Simulation summary

Formula  Space group  System  Method  Remark  Result  experimental value
orthorhombic CaYPt2  Amm2  -  DFT-PBEsol  -  Poisson's ratio νH in the Hill approximation 0.336; longitudinal wave speed cL in a polycrystal 3.673 km/s; isotropic aggregate VS 1.826 km/s; θD^el 218.5 K  -
rhombohedral Pb4CdSTe4  R-3m  -0.8% (0001) biaxial strain  DFT-PBEsol  -  mean atomic volume 30 Å^3/atom  -
orthorhombic Ni5Si  Cmmm  -  MACE-MPA-0 (machine-learned potential)  -  incompressibility 204 GPa  -
tetragonal Fe2CoPtNi2  P4mm  -  DFT-r2SCAN  -  unit-cell edge length a 2.594 angstrom; unit cell dimension c 10.70 angstrom; ρ 11.15 g/cm^3; mean nearest-neighbour (NN) spacing 2.529 angstrom; shortest center-to-vertex distance in the Fe coordination polyhedron 2.501 angstrom; maximum distance from Fe to its first-shell neighbors 2.594 angstrom  -
hexagonal CaCdAsH  P6_3mc  -  SevenNet-0 (machine-learned potential)  -  mean atomic volume 20 Å^3/atom  -
tetragonal V2MoWO10  P-4  -  HISS  not the ground state; doubtful  directionally averaged hole effective mass (harmonic mean) 3.984 m₀  -
trigonal Pd2AgS3  P-3m1  -  TPSSh  -  mean atomic volume 18 Å^3/atom  -
orthorhombic In4GaPAs4  Imm2  uniaxial strain ε = -2.4% along [010]  DFT-r2SCAN  -  mean atomic volume 26 Å^3/atom  -
trigonal WMo2Se2Te4  P3m1  -1% (0001) biaxial strain  SCAN+rVV10  -  direction-averaged in-plane stress σip (positive for tension) -1.839 GPa  -
monoclinic Cs2SrPb2Se4  C2/m  -  DFT-HSE06  without LO-TO splitting  highest-frequency Γ mode without LO–TO splitting 180 cm^-1  -
Mg6CuGa  I4/mmm  -  DFT-HSE06  -  density of states within about 0.2 eV of the Fermi energy 0.306 states/eV per atom  -
monoclinic GaZrN2  C2/m  -  DFT (LDA)  -  density of states within about 0.4 eV of the Fermi energy 0.251 states/eV per atom  -
rhombohedral In4GaP2Sb3  R3m  -1% (0001) biaxial strain  DFT (LDA)  -  mean atomic volume 28 Å^3/atom  -
tetragonal Ti4WRu3  P4/mmm  -  DFT-HSE06  without LO-TO splitting  highest-frequency Γ mode without LO–TO splitting 388 cm^-1  -
tetragonal CsKSe  P4/nmm  -  DFT (LDA)  -  computed minimum direct band gap 2.042 eV  -
triclinic CaAuF5  P-1  +1% (001) biaxial strain  DFT-r2SCAN  -  low-frequency dielectric constant 6  -
orthorhombic MgMoO4  Cmcm  -  DFT-r2SCAN  -  lowest zone-center optical phonon frequency (negative if imaginary) 113.1 cm^-1; isotropic average of the lattice thermal conductivity tensor at room temperature 8.003 W/(m·K); mean κ_lat of the monoisotopic crystal at room temperature 8.207 W/(m·K)  -
Pt2Mo-type VNi2  Immm  uniaxial strain ε = +3% along [001]  DFT-r2SCAN  -  unit-cell edge length a 2.519 angstrom; unit cell dimension b 3.448 angstrom; unit cell dimension c 7.763 angstrom; ρ 8.292 g/cm^3; mean nearest-neighbour (NN) spacing 2.496 angstrom; shortest center-to-vertex distance in the Ni coordination polyhedron 2.496 angstrom  VNi2 (Immm): a = 2.559, b = 3.549, c = 7.641 Å (diffraction, on the paper's own axes)
InAlS3  R3c  -4.5% uniaxial strain along [0001], other dimensions held  DSH  -  computed bandgap energy 3.1 eV  -
2H-WSe2  -  +1.5% (0001) biaxial strain  r²SCAN+D3(BJ)  without LO-TO splitting  highest-frequency Γ mode without LO–TO splitting 306 cm^-1  unstrained WSe2 (P63/mmc): highest zone-centre phonon 310 cm⁻¹ (resonant Raman scattering)
monoclinic ZrTeS4  P2/m  +1.8% shear deformation between [100] and [010]  DFT (LDA)  -  computed minimum direct band gap 1.077 eV  -
hexagonal Zr3PtAl3Ge2  P-62m  -  DFT-PBEsol  -  computed bandgap energy 0.0 eV  -
tetragonal BaScGa  P4/nmm  -  HISS  -  density of states within about 0.2 eV of the Fermi energy 0.243 states/eV per atom  -
MgLa2O4  Cmce  -  DFT-HSE06  -  formation energy from the elements -3.3 eV atom⁻¹  -
monoclinic CuZnInSe3  Cm  -  HISS  -  mean atomic volume 24 Å^3/atom  -
hexagonal YbHgSn  P6_3mc  -  r²SCAN+SOC  -  mean atomic volume 25 Å^3/atom  -
cubic Mg2GeO4  Fd-3m  uniaxial strain ε = +3% along [001]  PET-OMAD-S (machine-learned potential)  -  E_strain 5.815 meV per atom; tension-positive uniaxial stress 6.033 GPa  -
monoclinic CdHg3SeS2Te  Cm  -  DFT-HSE06  -  formation energy from the elements -0.3 eV atom⁻¹  -
monoclinic TiSnS2Se2  Pm  at 6 GPa  rVV10  without LO-TO splitting  highest-frequency Γ mode without LO–TO splitting 326 cm^-1  -
orthorhombic ScIn2AlN4  Amm2  -  DFT-r2SCAN  -  lowest zone-center optical phonon frequency (negative if imaginary) 89.94 cm^-1; isotropic average of the lattice thermal conductivity tensor at room temperature 56.21 W/(m·K); mean κ_lat of the monoisotopic crystal at room temperature 56.56 W/(m·K)  -
tetragonal ScBiV2O8  I-4m2  -  DFT-r2SCAN  -  computed bandgap energy 2.5 eV  -
rhombohedral Rb4SeTe  R-3m  (11-20) plane strained biaxially by -3.6%, remaining dimensions unchanged  DFT-r2SCAN  -  low-frequency dielectric constant 5  -